Within SCAN, ZrAl2 (space group P6/mmm) is found to have a cell volume per atom of 18 Å3/atom.

Sr2PdPtO6 (space group P312) was studied in PBEsol, where its aggregate compressional wave velocity VP equals 4.938 km s⁻¹, its vt (polycrystal) equals 2.579 km s⁻¹ and its ΘD (elastic) equals 347.8 K.

BeHgS2 (space group P-4m2) was studied in HSE06, where its theoretical band gap Eg equals 2.1 eV.

Within r²SCAN+SOC, TiWPtAl3 (space group Amm2) ([010] axis strained uniaxially by -1%) is found to have a DOS within ~0.2 eV of EF of 0.311 states/eV per atom, an E(ε) − E(0) of 0.565 meV atom⁻¹ and an applied uniaxial stress (σ > 0 for tension) of -1.343 GPa.

Within HSE06, MgAg2GeSe4 (space group I-4) ([100] axis strained uniaxially by +1.6%) (remark: without LO-TO splitting) is found to have a top zone-centre optical mode of 279 cm^-1.

Within PET-OMat-S (machine-learned potential), SrCuIn (space group C2/m) is found to have a lowest Γ-point phonon frequency excluding acoustic modes (imaginary reported as negative) of 79.95 cm^-1.

Within MACE-MPA-0 (machine-learned potential), Ti6CO2 (space group P-31m) is found to have a polycrystalline shear modulus in the Voigt-Reuss-Hill approximation of 87.94 GPa, a VRH-averaged elastic modulus E of 231.1 GPa, a c11 of 305.4 GPa, a c12 of 134.4 GPa, a c13 of 155.1 GPa and a c33 of 382.4 GPa.

YInO3 (space group P63/mmc) (at the lattice parameters of LaInO3) was studied in MACE-MPA-0 (machine-learned potential) (remark: without LO-TO splitting), where its top zone-centre optical mode equals 569 cm^-1. Experiment gives unstrained YInO3 (P63cm) a highest zone-centre phonon of 611 cm⁻¹ (powder, 295 K, Raman).

Within HSE06, PdPt5Cu2 (space group I4/mmm) is found to have a cell volume per atom of 14 Å3/atom.

Within r2SCAN, Ni4Sn5Ge3 (space group P-43m) (+0.8% uniaxial strain along [001]) is found to have a lowest Γ-point phonon frequency excluding acoustic modes (imaginary reported as negative) of 58.18 cm^-1.

CuAgCdSnSTe3 (space group P1) was studied in LDA, where its enthalpy of formation equals -0.2 eV atom⁻¹.

MgCdO2 (space group R-3m) was studied in r2SCAN, where its enthalpy of formation equals -2.1 eV atom⁻¹.